DFT results

| formula | space group | system | method | result | expt. |
|---|---|---|---|---|---|
| FeNiB2 | Amm2 | +0.5% biaxial strain in the (001) plane | PBEsol | lattice parameter a 3.005 Å; b-axis length 2.870 Å; unit-cell parameter c 7.245 Å; mass per unit volume 7.238 g/cm3; nearest-neighbor distance averaged over all atoms 1.950 Å; shortest Fe nearest-neighbour distance 2.083 Å | - |
| rock-salt YS | Fm-3m | - | PBE | lattice parameter a 5.521 Å; mass per unit volume 4.775 g/cm3; nearest-neighbor distance averaged over all atoms 2.760 Å | a = 5.487 Å (diffraction), density = 4.95 g/cm³ |
| A15 V3Al | - | NSP calculation | PBE | lattice parameter a 4.814 Å; mass per unit volume 5.352 g/cm3; nearest-neighbor distance averaged over all atoms 2.478 Å | V3Al (Pm-3n): a = 4.83 Å (X-ray powder diffraction) |
| TiReS4 | P-6m2 | at 2 gigapascals | rev-vdW-DF2 | lattice parameter a 3.254 Å; unit-cell parameter c 11.47 Å; mass per unit volume 5.719 g/cm3; nearest-neighbor distance averaged over all atoms 2.406 Å | - |
| LaMnAu2 | P4/mmm | - | PBEsol | lattice parameter a 3.331 Å; unit-cell parameter c 7.216 Å; mass per unit volume 12.19 g/cm3; nearest-neighbor distance averaged over all atoms 2.870 Å | - |
| GeSi3O8 | Cmmm | - | PBE | lattice parameter a 6.049 Å; b-axis length 6.101 Å; unit-cell parameter c 5.494 Å; mass per unit volume 4.665 g/cm3; nearest-neighbor distance averaged over all atoms 1.790 Å; shortest Ge nearest-neighbour distance 1.871 Å | - |
| Ag2ZnSiO4 | P-3m1 | - | PBE+D3(BJ) | lattice parameter a 2.834 Å; unit-cell parameter c 14.35 Å; mass per unit volume 6.212 g/cm3; nearest-neighbor distance averaged over all atoms 1.978 Å | - |
| Co2PtSi6 | Immm | -1.5% biaxial strain in the (100) plane | PBEsol | lattice parameter a 3.868 Å; b-axis length 5.510 Å; unit-cell parameter c 11.25 Å; mass per unit volume 6.667 g/cm3; nearest-neighbor distance averaged over all atoms 2.304 Å; shortest Si nearest-neighbour distance 2.278 Å | - |
| HfMgZn4 | Pmma | biaxially strained by +1.5% in the (001) plane | PBE | lattice parameter a 5.337 Å; b-axis length 5.263 Å; unit-cell parameter c 7.223 Å; mass per unit volume 7.600 g/cm3; nearest-neighbor distance averaged over all atoms 2.719 Å; shortest Hf nearest-neighbour distance 2.936 Å | - |
| In2PAs | R3m | biaxially strained by -2.4% in the (0001) plane | PBE | lattice parameter a 4.191 Å; unit-cell parameter c 21.34 Å; mass per unit volume 5.149 g/cm3; nearest-neighbor distance averaged over all atoms 2.584 Å; shortest In nearest-neighbour distance 2.572 Å; longest In–X distance (X = first-shell neighbor) 2.667 Å | - |
| tin antimonide | P6/mmm | - | r2SCAN | lattice parameter a 3.248 Å; unit-cell parameter c 6.161 Å; mass per unit volume 7.093 g/cm3; nearest-neighbor distance averaged over all atoms 3.080 Å | SnSb (phase not stated): density = 6.94 g/cm³ |
| Ag2InGaS4 | I-4 | - | PBE | lattice parameter a 5.845 Å; unit-cell parameter c 11.07 Å; mass per unit volume 4.641 g/cm3; nearest-neighbor distance averaged over all atoms 2.405 Å; shortest Ga nearest-neighbour distance 2.318 Å; longest Ga–X distance (X = first-shell neighbor) 2.318 Å | - |
| Hf2NbVGa12 | P4mm | - | PBE | lattice parameter a 3.931 Å; unit-cell parameter c 17.12 Å | - |
| Sb2SeTe2 | C2/m | biaxially strained by +1% in the (001) plane | PBEsol | lattice parameter a 20.02 Å; b-axis length 4.230 Å; unit-cell parameter c 7.191 Å; mass per unit volume 6.370 g/cm3; nearest-neighbor distance averaged over all atoms 2.891 Å; shortest Te nearest-neighbour distance 2.982 Å | - |
| Hf3CN2 | P-3m1 | -1% uniaxial strain along [0001] | LDA | lattice parameter a 3.198 Å; unit-cell parameter c 7.708 Å; mass per unit volume 13.99 g/cm3; nearest-neighbor distance averaged over all atoms 2.235 Å; shortest N nearest-neighbour distance 2.226 Å; longest N–X distance (X = first-shell neighbor) 2.279 Å | - |
| In3Ga3NAs5 | Pm | +0.8% axial strain in the [001] direction | PBEsol | lattice parameter a 6.979 Å; b-axis length 4.015 Å; unit-cell parameter c 9.875 Å; mass per unit volume 5.654 g/cm3; nearest-neighbor distance averaged over all atoms 2.335 Å; shortest N nearest-neighbour distance 1.963 Å | - |
| silica | C2 | biaxially strained by -2% in the (001) plane | PBE | lattice parameter a 7.510 Å; b-axis length 11.82 Å; unit-cell parameter c 5.003 Å; mass per unit volume 1.949 g/cm3; nearest-neighbor distance averaged over all atoms 1.623 Å; shortest O nearest-neighbour distance 1.610 Å | unstrained SiO2 (amorphous, fused quartz glass): density = 2.2 g/cm³ (293 K) |
| PbSrHf2O6 | P4/mmm | at 3 gigapascals | PBE | lattice parameter a 4.120 Å; unit-cell parameter c 8.245 Å; mass per unit volume 8.872 g/cm3; nearest-neighbor distance averaged over all atoms 2.226 Å; mean distance d_avg of the 12 nearest atoms from the Pb site 2.937 Å | - |
| Ge2SSe | P21/m | -1.6% axial strain in the [100] direction | rev-vdW-DF2 | lattice parameter a 4.286 Å; b-axis length 3.814 Å; unit-cell parameter c 10.78 Å; mass per unit volume 4.831 g/cm3; nearest-neighbor distance averaged over all atoms 2.497 Å; shortest S nearest-neighbour distance 2.447 Å | - |
| niobium | - | - | PBEsol | lattice parameter a 3.274 Å; mass per unit volume 8.791 g/cm3; nearest-neighbor distance averaged over all atoms 2.836 Å | a = 3.3 Å (bcc, 273 K), density = 8660 kg/m³ (293 K) |
| SrAg2Si2 | I4/mmm | biaxially strained by +2% in the (001) plane | PBEsol | lattice parameter a 4.427 Å; unit-cell parameter c 10.19 Å; mass per unit volume 5.979 g/cm3; nearest-neighbor distance averaged over all atoms 2.647 Å; shortest Ag nearest-neighbour distance 2.608 Å; longest Ag–X distance (X = first-shell neighbor) 2.608 Å | unstrained SrAg2Si2 (ThCr2Si2 type, I4/mmm): a = 4.38, c = 10.48 Å (X-ray diffraction), density = 5.94 g/cm³ (X-ray density, X-ray diffraction) |
| Ag3Cu2Cl5 | C2/m | biaxially strained by -2% in the (010) plane | PBEsol | lattice parameter a 12.89 Å; b-axis length 4.162 Å; unit-cell parameter c 8.690 Å; mass per unit volume 5.065 g/cm3; nearest-neighbor distance averaged over all atoms 2.389 Å; shortest Cl nearest-neighbour distance 2.268 Å | - |
| Bi2RuFeO6 | R3 | +1% biaxial strain in the (0001) plane | PBEsol | lattice parameter a 5.674 Å; unit-cell parameter c 13.06 Å; mass per unit volume 9.177 g/cm3; nearest-neighbor distance averaged over all atoms 2.078 Å; shortest Fe nearest-neighbour distance 1.984 Å; longest Fe–X distance (X = first-shell neighbor) 2.106 Å | - |
| WMo3S8 | Pmm2 | - | PBE+D3(BJ) | lattice parameter a 3.150 Å; b-axis length 12.09 Å; unit-cell parameter c 5.456 Å; mass per unit volume 5.822 g/cm3; nearest-neighbor distance averaged over all atoms 2.400 Å; shortest S nearest-neighbour distance 2.399 Å | - |
| Ag3SbTe4 | Pm-3m | - | PBEsol | lattice parameter a 5.872 Å; mass per unit volume 7.837 g/cm3; nearest-neighbor distance averaged over all atoms 2.936 Å | - |
| HgZnS2 | P3m1 | biaxially strained by -0.8% in the (0001) plane | LDA | lattice parameter a 3.880 Å; unit-cell parameter c 26.24 Å; mass per unit volume 6.409 g/cm3; nearest-neighbor distance averaged over all atoms 2.355 Å; shortest Hg nearest-neighbour distance 2.462 Å; longest Hg–X distance (X = first-shell neighbor) 2.499 Å | - |
| manganese(II) chloride | C2/m | biaxially strained by -2.4% in the (001) plane | rVV10 | lattice parameter a 6.229 Å; b-axis length 3.605 Å; unit-cell parameter c 6.244 Å; mass per unit volume 3.162 g/cm3; nearest-neighbor distance averaged over all atoms 2.529 Å; shortest Cl nearest-neighbour distance 2.529 Å | unstrained MnCl2 (scacchite, R-3m): density = 2.977 g/cm³ (298 K, specific gravity) |
| CoWP | Pnma | at 6 gigapascals | PBE | lattice parameter a 5.753 Å; b-axis length 3.727 Å; unit-cell parameter c 6.713 Å; mass per unit volume 12.63 g/cm3; nearest-neighbor distance averaged over all atoms 2.246 Å; shortest W nearest-neighbour distance 2.375 Å | - |
| CuBiOTe | P4/nmm | -1.5% axial strain in the [001] direction | PBE | lattice parameter a 4.077 Å; unit-cell parameter c 9.596 Å; mass per unit volume 8.664 g/cm3; nearest-neighbor distance averaged over all atoms 2.520 Å; shortest Bi nearest-neighbour distance 2.375 Å; longest Bi–X distance (X = first-shell neighbor) 2.375 Å | unstrained CuBiOTe (P4/nmm): a = 4.042, c = 9.532 Å (powder XRD) |
| t-zirconia | - | biaxially strained by +1% in the (110) plane | PBEsol | lattice parameter a 3.597 Å; unit-cell parameter c 5.228 Å; mass per unit volume 6.050 g/cm3; nearest-neighbor distance averaged over all atoms 2.076 Å; shortest Zr nearest-neighbour distance 2.076 Å; longest Zr–X distance (X = first-shell neighbor) 2.076 Å | unstrained ZrO2 (tetragonal, P42/nmc): a = 5.11 Å (face-centred fluorite-type cell), density = 6.1 g/cm³ |
| TiCuBi | P63/mmc | - | PBE | lattice parameter a 4.734 Å; unit-cell parameter c 5.781 Å; mass per unit volume 9.483 g/cm3; nearest-neighbor distance averaged over all atoms 2.786 Å | - |
| MnPt6Ni5 | P4/mmm | biaxially strained by +2% in the (001) plane | PBE | lattice parameter a 2.793 Å; unit-cell parameter c 21.25 Å; mass per unit volume 15.22 g/cm3; nearest-neighbor distance averaged over all atoms 2.645 Å; shortest Mn nearest-neighbour distance 2.713 Å; longest Mn–X distance (X = first-shell neighbor) 2.793 Å | - |